Simulation summary

Compound	Space group	System	Functional	E_vac − EF [eV]	measured
Lu2CuAl3 intermetallic	No. 166	(20-25) slab	r2SCAN meta-GGA	3.57	-
Fe4Pt3Au intermetallic	No. 123	(201) slab	r2SCAN meta-GGA	4.95	-
(0001) hcp Mg surface	No. 194	-	r2SCAN meta-GGA	3.81	work function = 3.84 eV (hcp, (0001) face)
MnGa3 intermetallic	No. 136	(100) slab	r2SCAN meta-GGA	4.17	-